{"compound": "CdGeSb2Te5", "space_group": "P3m1", "system": "under biaxial strain of -0.75% in the (0001) plane", "method": "DFT-PBE", "remark": "doubtful: the gap is so narrow that the bands may be crossed or inverted", "computed band gap [eV]": 0.06}
{"compound": "GaAlN2", "space_group": "P-6m2", "method": "rSCAN", "atomic volume [Å³/atom]": 10.5}
{"compound": "La7Co3", "space_group": "P6_3mc", "method": "DFT-PBE", "atomic volume [Å³/atom]": 27.6}
{"compound": "HfSiC2", "space_group": "P3m1", "system": "+1% uniaxial strain along [0001]", "method": "DFT-PBEsol", "conduction-band effective mass [m0]": 0.35}
{"compound": "Mg2Cd4Se3Te3", "space_group": "P3m1", "system": "-2.4% [11-20] uniaxial strain", "method": "DFT-PBEsol", "directionally averaged hole effective mass (harmonic mean) [m0]": 0.215, "E_strain [meV per atom]": 2.353, "longitudinal stress in uniaxial tension (+) or compression (−) [GPa]": -0.989}
{"compound": "TlBiSeTe", "space_group": "R3m", "system": "-3% biaxial strain in the (0001) plane, other dimensions held", "method": "DFT-PBEsol", "computed band gap [eV]": 0.00}
{"compound": "Hf2CrMoN4", "space_group": "P4mm", "method": "DFT-PBE", "remark": "not the ground state", "computed band gap [eV]": 0.00}
{"compound": "scheelite-type SrMoO4", "system": "+3% [001] uniaxial strain", "method": "DFT-PBE", "E_strain [meV per atom]": 2.624, "longitudinal stress in uniaxial tension (+) or compression (−) [GPa]": 2.021}
{"compound": "Ge3Si", "space_group": "R-3m", "system": "under biaxial strain of +1% in the (0001) plane", "method": "DFT-PBEsol", "relative change in the (0001) interplanar spacing [%]": -0.383}
{"compound": "KBiHf2O6", "space_group": "Amm2", "method": "HSE06@PBE", "computed smallest valence-to-conduction band gap at the same k-point [eV]": 5.410}
{"compound": "NiPt", "space_group": "R-3m", "system": "P = 1.5 GPa", "experimental value": "Ni0.5Pt0.5 (alloy, Fm-3m) at ambient pressure: ordered moment = 0.28 μB (for Ni, magnetic diffuse neutron scattering)", "method": "optB88-vdW", "DOS within ~0.2 eV of E_F [states/eV per atom]": 1.493, "mean Fermi velocity ⟨v_F⟩ [10⁵ m/s]": 3.210, "spin polarisation in the vicinity of the Fermi level [%]": -62.09, "largest on-site spin moment [μ_B]": 0.753}
{"compound": "RuNiSi4", "space_group": "R-3m", "system": "P = 2 GPa", "method": "DFT-PBEsol", "atomic volume [Å³/atom]": 13.8}
{"compound": "SnSiO4", "space_group": "P2_1", "system": "P = 3 GPa", "method": "HSE06@PBE", "computed smallest valence-to-conduction band gap at the same k-point [eV]": 4.186}
{"compound": "BaPbZr2O6", "space_group": "Pmm2", "system": "-1.5% [001] uniaxial strain", "method": "vdW-DF", "computed smallest valence-to-conduction band gap at the same k-point [eV]": 3.374}
{"compound": "TaB", "space_group": "Fm-3m", "experimental value": "TaB (Cmcm): volume = 11.21 Å³/atom (diffraction)", "method": "CHGNet 0.3.0 (machine-learned potential)", "atomic volume [Å³/atom]": 12.1}
{"compound": "Sb2TaNbS8", "system": "sheet, +0.5% biaxial strain in its plane", "method": "DFT-PBE", "lowest q = 0 optical phonon frequency ν_opt (minus sign if imaginary) [cm^-1]": -55.98}
{"compound": "Nb3Ru2Al7", "space_group": "Fmmm", "system": "-0.5% biaxial strain in the (100) plane", "method": "DFT-PBEsol", "DOS within ~0.4 eV of E_F [states/eV per atom]": 0.691, "E_strain [meV per atom]": 0.845, "average of the two in-plane principal stresses (tension taken as positive) [GPa]": -1.542}
{"compound": "AgBiO3", "space_group": "R-3", "experimental value": "a = 5.641, c = 16.118 Å (neutron powder diffraction), density = 8.18 g/cm³ (ilmenite-type, 296 K, from unit cell, neutron powder diffraction)", "method": "DFT-r2SCAN", "a-axis lattice constant [Å]": 5.682, "c-axis length [Å]": 15.79, "ρ_calc [g cm⁻³]": 8.232, "mean nearest-neighbour distance [Å]": 2.163, "smallest first-neighbour distance of oxygen [Å]": 2.120, "largest O–ligand distance in the first coordination shell [Å]": 2.334}
{"compound": "Hg2STe", "space_group": "P3m1", "system": "+1% biaxial strain in the (0001) plane", "method": "DFT-PBEsol", "relative change in the (0001) interplanar spacing [%]": -0.813}
{"compound": "Na2ZnCoF7", "space_group": "Ima2", "method": "PBE+U", "largest on-site spin moment [μ_B]": 3.260}
{"compound": "Mo3NbO8", "space_group": "P2/m", "method": "DFT-PBE", "net magnetization [Bohr magnetons per atom]": 0.57}
{"compound": "Sr2ZrTiO6", "space_group": "Pmm2", "method": "DFT-PBE", "atomic volume [Å³/atom]": 13.6}
{"compound": "Ba2InVO6", "space_group": "P4/mmm", "method": "DFT-PBE", "remark": "doubtful: it includes the strain energy of another functional's geometry", "heat of formation [eV/atom]": -2.31}
{"compound": "HfSSe", "space_group": "P3m1", "system": "+1% biaxial strain in the (0001) plane, other dimensions held", "method": "DFT (LDA)", "computed smallest valence-to-conduction band gap at the same k-point [eV]": 1.476}
{"compound": "Mn5FeSi2", "space_group": "Amm2", "method": "r2SCAN+rVV10", "remark": "doubtful: it includes the strain energy of another functional's geometry", "heat of formation [eV/atom]": -0.19}
{"compound": "MoVS4", "space_group": "P-6m2", "system": "under biaxial strain of -3.6% in the (0001) plane", "method": "optB88-vdW", "DOS within ~0.2 eV of E_F [states/eV per atom]": 0.408, "spin polarisation in the vicinity of the Fermi level [%]": -13.18, "largest on-site spin moment [μ_B]": 0.424}
{"compound": "MgZnO2", "space_group": "P3m1", "system": "+1% uniaxial strain along [0001]", "method": "rigid-ion Morse (force field)", "atomic volume [Å³/atom]": 11.9}
{"compound": "Sn3Si7", "space_group": "I-4m2", "method": "DFT-r2SCAN", "DOS within ~0.2 eV of E_F [states/eV per atom]": 0.115}
{"compound": "TiGePTe2", "system": "atomically thin sheet, ε_biax = +2% in plane", "method": "PBEsol+SOC", "remark": "doubtful", "WF [eV]": 5.05}
{"compound": "AgCuIn", "space_group": "R3m", "method": "DFT-PBEsol", "mean Fermi velocity ⟨v_F⟩ [10⁵ m/s]": 10.69}
{"compound": "CsPbCl2Br", "space_group": "P4/mmm", "method": "DFT-PBE", "remark": "doubtful", "mean clamped-ion dielectric constant": 3.685, "n_avg (long-wavelength limit, mean over directions)": 1.920}
{"compound": "TiSiP2I2", "space_group": "Pm", "method": "DFT-r2SCAN", "DOS within ~0.2 eV of E_F [states/eV per atom]": 0.239}